Computed values

[MACE-MPA-0 (machine-learned potential)] NaCl-type LaAs, uniaxially strained by +1.5% along [110]: ΔE vs. the undeformed cell = 1.942 meV per atom, tension-positive uniaxial stress = 1.397 GPa
[PBE] hexagonal WC (No. 187), under biaxial strain of -3% in the (0001) plane, other dimensions fixed: density of states within about 0.2 eV of the Fermi energy = 0.128 states/eV per atom, ΔE vs. the undeformed cell = 60.25 meV per atom, average in-plane stress (tensile positive) = -32.57 GPa
[LDA] ordered W0.5Mo0.5Se2 (No. 187), uniaxially strained by -1.5% along [0001]: ΔE vs. the undeformed cell = 1.036 meV per atom, tension-positive uniaxial stress = -0.930 GPa
[WC] Fe2O3 (No. 167): net spin moment = 0.40 μ_B/atom; vs observed: Fe2O3 (γ (maghemite)): saturation moment per atom = 0.478 μB
[MACE-MPA-0 (machine-learned potential)] ordered Ta0.5Nb0.5Ge (No. 166): elastic modulus C44 = 106.1 GPa, Poisson's ratio (Voigt–Reuss–Hill average) = 0.329, aggregate compressional wave velocity VP = 4.746 km/s, polycrystalline transverse sound velocity = 2.395 km/s, Debye temperature derived from elastic moduli = 305.8 K
[PBE0] ordered MoS0.5Se0.5Te (No. 156) (remark: doubtful): calculated band gap = 1.12 eV
[HSE06@PBE] KLaSn2O6 (P4/mmm), +3% uniaxial strain along [001]: calculated band gap = 2.94 eV
[SevenNet-0 (machine-learned potential)] RuCo3Si8 (No. 166), under 8 GPa: average volume per atom = 12.8 Å³/atom
[GW (G0W0 from PBE)] WSSe (No. 164) (remark: doubtful): calculated band gap = 1.34 eV; vs observed: WSSe (P3m1): optical gap = 1.84 eV (film, 1 layer, photoluminescence band centre)
[HSE06] ordered Si0.5Ge0.5 (No. 51): calculated band gap = 0.94 eV; vs observed: Si0.5Ge0.5 (alloy, amorphous): optical gap = 1.43 eV (film, hydrogenated a-Si,Ge:H, about 50 at.% Ge, magnetron sputtered, Tauc plot)
[PBE] Pb2TiSnO6 (No. 99): average electron effective mass = 0.80 m_e
[PET-OMat-S (machine-learned potential)] ordered Ba0.5Sr0.5TiO3 (No. 123), under biaxial strain of +3.6% in the (110) plane, other dimensions fixed: ΔE vs. the undeformed cell = 35.37 meV per atom, average in-plane stress (tensile positive) = 11.28 GPa